α-Ta₂C (space group P-3m1, no. 164), +3.38% shear, axes [1-100] and [0001] / GW (G₀W₀@PBE) / calculated E_gap 0.00 eV [measured: unstrained Ta2C (P-3m1): band gap 0 eV (a metal, no gap)]
tetragonal CS₂ (space group P4₂/mnm, no. 136) / HSE06+D3 / calculated E_gap 4.07 eV
beta-Zn₂V₂O₇ (space group C2/m, no. 12), +5.4% shear, axes [010] and [100] / DD-RSH-CAM / calculated E_gap 5.40 eV
LaRuGe2 (space group P21/m) / PBEsol / calculated E_gap 0.00 eV
trigonal ordered In₀.₈₇₅Ga₀.₁₂₅Se₀.₅S₀.₅ (space group P3m1, no. 156), at 0.5 gigapascals / GW (G₀W₀@PBEsol) / calculated E_gap 1.32 eV
trigonal ordered Zr₀.₂Ti₀.₈S₂ (space group P-3m1, no. 164) / LDA / calculated E_gap 0.00 eV
hexagonal Pd₃Ge (space group P6₃/mmc, no. 194) / HSE06 / calculated E_gap 0.00 eV
zinc-blende BeS (space group F-43m), +1.5% biaxial strain in the (111) plane / DD-RSH-CAM / calculated E_gap 4.54 eV [measured: unstrained BeS (F-43m): band gap 5.5 eV]
triclinic ZnCuMo₂O₈ (space group P-1, no. 2), at 16 gigapascals / r2SCAN0 / calculated E_gap 3.92 eV
rhombohedral Nb₄AlC₂ (space group R-3m, no. 166) / HSE06 / calculated E_gap 0.00 eV
monoclinic TaTi₃P₄ (space group C2, no. 5), at 8 gigapascals / BEEF-vdW / calculated E_gap 0.00 eV
cubic WCu₇ (space group Fm-3m, no. 225), keeping the WCo₇ lattice / HSE12s / calculated E_gap 0.00 eV
tetragonal Hf₃Ge₂ (space group P4/mbm, no. 127), +6.75% shear, axes [001] and [110] / HSE06 / calculated E_gap 0.00 eV [measured: unstrained Hf3Ge2 (P4/mbm): band gap 0 eV (metallic, no gap)]
trigonal Cd₂Al₃ (space group P-3m1, no. 164) / WC / calculated E_gap 0.00 eV
tetragonal ordered K₀.₂₅Rb₀.₇₅LiTe (space group I4mm, no. 107), (001) plane strained biaxially by -1% / PBEsol / calculated E_gap 2.32 eV
Ca2Au2Ga3Al (space group Cm), at 4 GPa / r2SCAN / calculated E_gap 0.00 eV